{"compound": "Ni2SnSe3", "space_group": "P-3m1", "method": "r²SCAN+rVV10", "volume per atom [Å³/atom]": 18.9}
{"compound": "AuInI4", "space_group": "C2/c", "method": "r²SCAN+rVV10", "volume per atom [Å³/atom]": 40.7}
{"compound": "CuCd2AlS4", "space_group": "I-4", "method": "r²SCAN", "volume per atom [Å³/atom]": 21.6}
{"compound": "magnesium pyrovanadate", "space_group": "C2/m", "method": "HSE", "volume per atom [Å³/atom]": 12.1, "measured": "Mg2V2O7 (P-1): volume = 12.13 Å³/atom (diffraction)"}
{"compound": "Sr17Cu18AuP18", "space_group": "C2", "method": "HSE", "volume per atom [Å³/atom]": 20.9}
{"compound": "HfNb2C2", "space_group": "R3m", "method": "r²SCAN", "volume per atom [Å³/atom]": 13.5}
{"compound": "KNa2BN2", "space_group": "I4/mmm", "method": "r²SCAN", "volume per atom [Å³/atom]": 15.2}
{"compound": "Tl2Mg3Cl8", "space_group": "R-3m", "method": "r²SCAN+rVV10", "volume per atom [Å³/atom]": 26.7}
{"compound": "NaBa3VO6", "space_group": "R-3c", "method": "r²SCAN", "volume per atom [Å³/atom]": 15.6}
{"compound": "AgVTeO6", "space_group": "P-31c", "method": "r²SCAN", "volume per atom [Å³/atom]": 12.6}
{"compound": "Sn4(C2O4)(PO4)2", "space_group": "P21/c", "method": "r²SCAN", "volume per atom [Å³/atom]": 15.5}
{"compound": "In31SbSe32S16", "space_group": "Cm", "method": "HSEsol", "volume per atom [Å³/atom]": 32.8}
{"compound": "ordered Mg0.2Zn0.8S", "space_group": "I-4", "method": "r²SCAN", "volume per atom [Å³/atom]": 20.2}
{"compound": "CdTi(BO3)2", "space_group": "R-3", "method": "r²SCAN", "volume per atom [Å³/atom]": 10.1}
{"compound": "FeTi15S32", "space_group": "Cm", "method": "r²SCANh", "volume per atom [Å³/atom]": 19.7}
{"compound": "La2Pd3Cd", "space_group": "Pmc21", "method": "r²SCAN", "volume per atom [Å³/atom]": 22.5}
{"compound": "Cu8TiSn3S12", "space_group": "P1", "method": "B3LYP", "volume per atom [Å³/atom]": 21.1}
{"compound": "Au2Bi", "space_group": "Fd-3m", "method": "r²SCAN+rVV10", "volume per atom [Å³/atom]": 21.2, "measured": "volume = 20.87 Å³/atom (diffraction)"}
{"compound": "Li2Sr2Ni15", "space_group": "R-3m", "method": "r²SCAN", "volume per atom [Å³/atom]": 12.9}
{"compound": "MgHg2Se2S", "space_group": "Cmc21", "method": "r²SCAN+rVV10", "volume per atom [Å³/atom]": 26.7}
{"compound": "RbGaTe2", "space_group": "I4/mcm", "method": "r²SCAN+rVV10", "volume per atom [Å³/atom]": 33.5}
{"compound": "Zn24Ga23AsO24N24", "space_group": "Cm", "method": "r²SCAN", "volume per atom [Å³/atom]": 11.7}
{"compound": "BaPt2P3", "space_group": "P21/c", "method": "r²SCAN+rVV10", "volume per atom [Å³/atom]": 22.4}
{"compound": "nickeline (nickel monoarsenide)", "method": "r²SCAN+rVV10", "volume per atom [Å³/atom]": 13.9, "measured": "volume = 14.07 Å³/atom (diffraction)"}